compound & symmetry & case & method & remark & result & lab value \\
\hline
L12 TiPd3 & Pm-3m, no. 221 & - & PET-OMAD-S (machine-learned potential) & - & K0 189 GPa & - \\
AlBN2 & P3m1, no. 156 & - & GLLB-SC & - & theoretical Eg (direct) 7.095 eV & - \\
KBiS2 & R-3m & - & GW (G0W0 from PBE) & - & theoretical band gap Eg 2.19 eV & optical gap 1.55 eV (at room temperature, by diffuse reflectance, on a powder) \\
wurtzite GaN & P63mc & +0.75% biaxial strain in the (0001) plane & PBE & - & mean atomic volume 12.3 Å³ per atom & unstrained GaN (P63mc): volume 11.52 Å³/atom (diffraction) \\
wurtzite AlN & P63mc & - & PBEsol & - & me* 0.30 m0 & - \\
molybdenum carbide (MoC2) & P6/mmm, no. 191 & at the lattice parameters of MoB2 & r2SCAN & - & mean density of states in a window of roughly ±0.2 eV centred on EF 0.673 states/eV per atom; avg. Fermi velocity vF 6.095 10⁵ m/s; isotropically averaged Drude plasma energy 10.38 eV; ωp (basal plane) 10.70 eV; Drude ħω_p (c-axis component) 9.712 eV; ρ0λ averaged over transport directions 3.467 10⁻¹⁶ Ω m² & - \\
K3NaCl4 & Pm-3m & - & PBE & - & ΔE_mix vs. Fm-3m NaCl and Fm-3m KCl 30.82 meV atom⁻¹ & - \\
nickeline (NiAs) & P6_3/mmc, no. 194 & - & PBE & - & mean density of states in a window of roughly ±0.2 eV centred on EF 0.587 states/eV per atom; avg. Fermi velocity vF 5.615 10⁵ m/s & - \\
D022 TaGa3 & - & +2.4% isotropic strain within the (001) plane & PBEsol & - & mean density of states in a window of roughly ±0.2 eV centred on EF 0.236 states/eV per atom; avg. Fermi velocity vF 3.655 10⁵ m/s; isotropically averaged Drude plasma energy 2.775 eV; ωp (basal plane) 2.892 eV; Drude ħω_p (c-axis component) 2.527 eV; ρ0λ averaged over transport directions 32.71 10⁻¹⁶ Ω m² & - \\
4H-Ag & P63/mmc & at 7.5 GPa & PBEsol & - & mean density of states in a window of roughly ±0.2 eV centred on EF 0.266 states/eV per atom; avg. Fermi velocity vF 13.65 10⁵ m/s; isotropically averaged Drude plasma energy 9.122 eV; ωp (basal plane) 9.086 eV; Drude ħω_p (c-axis component) 9.192 eV; ρ0λ averaged over transport directions 8.281 10⁻¹⁶ Ω m² & Ag (Fm-3m) at ambient pressure: plasma energy 9.2 eV (optical constants), plasma energy 9.2 eV (Drude plasma energy), plasma energy 9.1 eV (Drude, interband term separate) \\
magnesium zinc selenide (MgZnSe2) & P3m1, no. 156 & - & PBEsol & - & lowest zone-center optical phonon frequency (negative if imaginary) 49.18 1/cm; orientationally averaged electronic relative permittivity εr,∞ 5.978; mean κ_lat (T = 300 K) 10.70 W/mK; κL (⊥ c, 300 K) 11.13 W/mK; c-axis κ_lat at 300 K 9.823 W/mK; lattice thermal conductivity (κxx + κyy + κzz)/3 at 300 K with one isotope per element 11.27 W/mK & - \\
potassium iodide (KI) & Fm-3m, no. 225 & at 1 GPa & PET-OMAD-S (machine-learned potential) & without LO-TO splitting & highest Γ-point phonon frequency 112 1/cm & KI (Fm-3m): highest zone-centre phonon 101 cm⁻¹ (film, far-infrared transmission) \\
aluminum arsenide (AlAs) & - & -1.6% isotropic strain within the (110) plane & PBEsol & - & density 3.786 g/cc; mean NN distance 2.432 Å; shortest Al–neighbor distance in the first coordination shell 2.432 Å; longest Al bond length in the first coordination shell 2.448 Å; lattice strain perpendicular to the (110) planes 1.077 % & unstrained AlAs (zincblende, F-43m): density 3.74 g/cm³ (300 K) \\
Pt-Sn compound PtSn2 & Fm-3m, no. 225 & at the lattice parameters of PtAl2 & optB86b-vdW & - & theoretical band gap Eg 0.00 eV & - \\
K8SeS3 & Pm-3m, no. 221 & - & PET-OMAD-S (machine-learned potential) & - & enthalpy of formation -1.09 eV per atom & - \\
gallium phosphide (GaP) & - & +1% isotropic strain within the (001) plane & PBEsol & - & mean atomic volume 20.3 Å³ per atom & unstrained GaP (F-43m): volume 20.24 Å³/atom (diffraction) \\